First-principles data

RbHgF3 in Pm-3m, +2% biaxial strain in the (001) plane | LDA | calculated smallest valence-to-conduction band gap at the same k-point: 2.247 eV
elemental sulfur in #154, (0001)-plane biaxial strain: +1.5% | r2SCAN+D3(BJ) | average volume per atom: 24.5 Å³ per atom [experiment: unstrained S (Fddd): volume = 25.76 Å³/atom (298 K, diffraction)]
fluorite-type magnesium difluoride | PBEsol | effective mass of electrons: 0.50 m0
Li<sub>2</sub>CuN in #156 | r²SCAN | calculated E<sub>gap</sub>: 0.00 eV
Be<sub>2</sub>SbI in #156 | LDA | reciprocal of the direction-averaged inverse hole effective mass: 0.376 m0
HfZr<sub>3</sub>O<sub>8</sub> in #38, (010)-plane biaxial strain: -1% | rSCAN | calculated smallest valence-to-conduction band gap at the same k-point: 4.710 eV
ZrSiC<sub>2</sub> in #156 | GLLB-SC (remark: doubtful) | effective mass of electrons: 0.84 m0
MoCo<sub>3</sub> in #221, with the lattice vectors of TaCo<sub>3</sub> | PBEsol (remark: without LO-TO splitting) | highest-frequency Γ mode without LO–TO splitting: 224 cm^-1